formula & symmetry & case & method & result & expt. \\
\hline
In2GaAl2As5 & I-4m2 & - & hybrid DFT (HSE06) & calculated E$_{g}$^dir 1.328 eV & - \\
ordered SrS$_{0.5}$Se$_{0.5}$ & R3m & - & DD-PBE0 & calculated E$_{g}$^dir 4.083 eV & - \\
Cs$_{2}$Bi$_{2}$O$_{5}$ (cesium bismuth oxide) & P1 & [100] axis strained uniaxially by -1.5% & AM05 & calculated E$_{g}$^dir 1.477 eV & - \\
Ag2InBS4 & I-4 & on the lattice of Ag2GaBS4 & GW (G₀W₀@r²SCAN) & calculated E$_{g}$^dir 2.586 eV & - \\
NaKTe (sodium potassium telluride) & F-43m & - & WC & calculated E$_{g}$^dir 1.996 eV & - \\
GaAl$_{2}$N$_{3}$ (gallium aluminum nitride) & P4/nmm & biaxially strained by +2.4% in the (110) plane & PBEsol+D3(BJ) & calculated E$_{g}$^dir 2.123 eV & GaAl2N3 (alloy, P63mc): band gap = 4.87 eV (film, optical transmittance and reflectance) \\
Mg$_{6}$ZrO$_{8}$ (magnesium zirconium oxide) & Fm-3m & - & RS-DDH & calculated E$_{g}$^dir 7.537 eV & - \\
Sr$_{2}$HgI$_{4}$ (strontium mercury iodide) & R-3m & - & DFT (LDA) & calculated E$_{g}$^dir 3.202 eV & - \\
BaMgAsBr & P4/nmm & -1% biaxial strain in the (110) plane & hybrid DFT (HSE06) & calculated E$_{g}$^dir 1.962 eV; strain energy per atom 1.313 meV per atom; average of the two in-plane principal stresses (tension taken as positive) -0.727 GPa & - \\
Mg$_{2}$PbGeP$_{4}$ & I-4 & - & DFT-PBEsol & calculated E$_{g}$^dir 0.984 eV & - \\
Cd2Be4SOTe4 & C2 & - & hybrid DFT (HSE06) & calculated E$_{g}$^dir 1.592 eV & - \\
Lu2Se3 & R-3c & - & DD-r²SCANH+SOC & calculated E$_{g}$^dir 3.386 eV & - \\
Sc$_{2}$InAlN$_{4}$ (scandium indium aluminum nitride) & P4mm & - & GW (G₀W₀@r²SCAN) & calculated E$_{g}$^dir 1.660 eV & - \\
1T-HfS$_{2}$ & P-3m1 & - & vdW-DF3-opt1 & calculated E$_{g}$^dir 1.749 eV & - \\
CdSnZn$_{2}$Te$_{4}$ (cadmium tin zinc telluride) & I-4 & [001] axis strained uniaxially by -0.75% & r²SCANh & calculated E$_{g}$^dir 1.945 eV; strain energy per atom 0.098 meV per atom; uniaxial stress (tension positive) -0.124 GPa & - \\
Cs$_{2}$PbI$_{2}$At$_{2}$ & I4/mmm & external pressure of 1.5 GPa & HISS & calculated E$_{g}$^dir 2.191 eV & - \\